Formula	Space group	Case	Functional	Remark	Result	experiment
CoSi	Immm	-	PBEsol+DMFT	-	largest lasting moment of a d shell in the paramagnet 0.142 μB; largest instantaneous moment of a d shell 1.327 μB; mass enhancement of the quasiparticles 1.317	-
RbC2N2Br	C2/m	in the KC2N2Br lattice	DFT-PBEsol	-	mean distance to the nearest neighbour 1.597 Å; mean distance from the Rb site to its 6 nearest neighbours 2.874 Å	-
Ir4Cu3	R3	at 10 GPa	DFT-PBEsol	-	volume 12.6 Å³ per atom	-
FeSi	Pm-3m	(001) biaxial strain, ε = +2%	PET-MAD-S 1.6 (machine-learned potential)	-	lowest optical phonon at the zone centre (negative if imaginary) 322.4 cm⁻¹	-
Mg3Zn4O7	R3m	+2% biaxial strain in the (0001) plane	rigid-ion Morse (force field)	-	volume 12.1 Å³ per atom	-
YSc2GaC	P4/mmm	-	vdW-DF2	-	calculated band gap 0.00 eV	-
Li2TlSbO4	I-42m	in the Li2TlAsO4 lattice	DFT-PBEsol	-	lowest optical phonon at the zone centre (negative if imaginary) 70.44 cm⁻¹; mean electronic relative permittivity 5.466; long-wavelength refractive index (mean over directions) 2.338; birefringence (extraordinary less ordinary index) -0.028	-
MnP-type PdSi	Pnma	-1.2% biaxial strain in the (100) plane	hybrid DFT (HSE06)	doubtful	energy relative to the unstrained cell 4.078 meV/atom	-
Zn3Al2Te6	R3	-	DFT (r2SCAN)	without LO-TO splitting	highest zone-center phonon frequency 315 cm⁻¹	-
KB3S5	P1	-	DFT-PBEsol	without LO-TO splitting	highest zone-center phonon frequency 960 cm⁻¹	-
CsMg4PAs2	P4/mmm	at 3 GPa	MACE-MPA-0 (machine-learned potential)	without LO-TO splitting	highest zone-center phonon frequency 306 cm⁻¹	-
Sn3AsO4F3	R3	in the Sn3PO4F3 lattice	DFT (r2SCAN)	doubtful: two programs disagree under PBEsol	mean distance from the As site to its 4 nearest neighbours 1.688 Å	-
Sc6Sn2SiTe3	C2/m	at 1.5 GPa	PET-OMAD-S (machine-learned potential)	-	volume 23.3 Å³ per atom	-
Zn6Se5S	P31m	-	DFT-PBEsol	-	formation energy -0.69 eV per atom	-
SrInBi	P3m1	-	PET-OMat-S (machine-learned potential)	-	lowest optical phonon at the zone centre (negative if imaginary) 83.89 cm⁻¹	-
CaMgS2	P4/mmm	-	hybrid DFT (HSE06)	-	mean electron effective mass 0.33 electron masses	-
YTaB4	P6/mmm	-	DFT (LDA)	-	formation energy -0.83 eV per atom	-
Al3GaN4	Cm	-	DFT (r2SCAN)	-	shear modulus (Hill average) 127.3 GPa; Young's modulus (Hill average) 317.4 GPa; highest zone-centre vibration of the computed cell 735.9 cm⁻¹; energy of mixing from AlN and GaN in the P63mc structure 5.184 meV/atom; Poisson's ratio (Hill average) 0.246; Vickers hardness (empirical estimate) 19.23 GPa	-
wurtzite CdS	-	ε_[0001] = -2%, uniaxial	DFT (LDA)	-	energy relative to the unstrained cell 2.092 meV/atom; uniaxial stress, positive in tension -1.343 GPa	-
CaTiPt2Ga	I-4m2	-	DFT (r2SCAN)	-	formation energy -0.95 eV per atom	-
Cu2MoBr6	R-3	-	DFT (LDA)	-	density of states within about 0.2 eV of the Fermi level 0.491 states/eV per atom; spin polarisation near the Fermi level 99.76 %; largest spin moment on one atom 2.046 μB	-
Sc3InO	Pmmm	-	rev-vdW-DF2	-	volume 17.8 Å³ per atom	-
roquesite (CuInS2)	-	(100) biaxial strain, ε = -1%	PET-MAD-S 1.6 (machine-learned potential)	-	volume 21.1 Å³ per atom	unstrained CuInS2 (I-42d): volume 21.04 Å³/atom (diffraction)
CO2	Pa-3	at 2 GPa	HSE06+D3	without LO-TO splitting	highest zone-center phonon frequency 2467 cm⁻¹	CO2 (alpha-CO2 (cubic), Pa-3): highest zone-centre phonon 2344 cm⁻¹ (film, 65 K, infrared transmission spectroscopy)
ordered K2NaP0.5As0.5	P-6m2	-	hybrid DFT (HSE06)	-	calculated smallest direct gap 0.820 eV	-
CuSiO3	Pmma	(001) biaxial strain, ε = -1%	r2SCAN+rVV10	not the ground state	net magnetic moment 0.20 μB per atom	-
Sr3LaO4	C2/m	-	hybrid DFT (HSE06)	-	calculated band gap 0.00 eV	-
Cd4Al	Immm	-	SCAN	doubtful	density of states within about 0.2 eV of the Fermi level 0.311 states/eV per atom	-
Mg3BeN2O	P4/mmm	-	MACE-MPA-0+D3(BJ) (machine-learned potential)	-	volume 10.0 Å³ per atom	-
ordered Ba2BO3Br0.5Cl0.5	P3m1	-	MACE-MPA-0 (machine-learned potential)	-	transverse speed of sound in a polycrystal 2.080 km/s; elastic Debye temperature 249.6 K	-
H3SBr	R3m	ε_[1-100] = +3%, uniaxial	BEEF-vdW	doubtful: it relaxed to a cell whose proportions differ from the given one's by over 8%	lowest optical phonon at the zone centre (negative if imaginary) 86.41 cm⁻¹	-
CsYTe2	R3m	-	DFT (r2SCAN)	-	formation energy -1.67 eV per atom	-